Calculated properties

MGGAC gives Fe₄IrAl₅ (P4/mmm, no. 123) (+1.6% equibiaxial strain in (001), other strain components zero) a net magnetic moment μ of 0.81 μB per atom.
EAM (force field) gives CoNi₅Cu₁₀ (Cmmm, no. 65) a V/N of 11.5 Å³/atom.
PBEsol predicts that As₂O₃ (diarsenic trioxide) (P4̄2₁c, no. 114) has a B0 of 13 GPa. Experiment gives As2O3 (P21/c) a bulk modulus of 21 GPa (synchrotron powder diffraction in helium to 30 GPa).
r2SCAN predicts that Hf₂Ni₃CuGa₂ (P3m1, no. 156) (ε_[0001] = -1.5%, uniaxial) has a cell parameter a of 4.085 Å, a lattice constant c of 7.838 Å, a ρ_calc of 10.79 g/cm3, a mean nearest-neighbor separation of 2.484 Å, a shortest Ni nearest-neighbour distance of 2.410 Å and a maximum first-shell bond length around nickel of 2.728 Å.
PBEsol predicts that Zr₃Rh (Pm3̄n, no. 223) has a formation energy of -0.34 eV/atom.
PBEsol gives In₂AlN₂As (P3m1, no. 156) an extinction coefficient at 589 nm of 2.508 and an extinction coefficient at 193 nm of 1.465.
AM05 gives SnCdSSe (P2/m, no. 10) a V/N of 23.6 Å³/atom.
rVV10 predicts that C₂₀H₁₆Br₂ (P1̄, no. 2) ((001) in-plane biaxial strain of +1.5%) has an orientationally averaged effective hole mass (harmonic average) of 3.950 m₀, an energy relative to the unstrained structure of 0.282 meV per atom and a half-trace of the in-plane stress tensor (compression negative) of 0.264 GPa.
r2SCAN gives ZrPdCuIn (P4/nmm, no. 129) a DOS within ~0.4 eV of EF of 0.360 states/eV per atom.
r2SCAN gives Ca2IrZnO6 (C2/m) a cell parameter a of 9.476 Å, a unit-cell edge length b of 5.475 Å, a lattice constant c of 5.531 Å, a ρ_calc of 6.127 g/cm3, a mean nearest-neighbor separation of 2.024 Å and a conventional unit-cell parameter β of 125.0 °.
r2SCAN predicts that Lu₅Se₄P (I4/mmm, no. 139) has a DOS within ~0.2 eV of EF of 0.345 states/eV per atom.
r2SCAN gives YCuZnGe₂ (I4mm, no. 107) a formation energy of -0.38 eV/atom.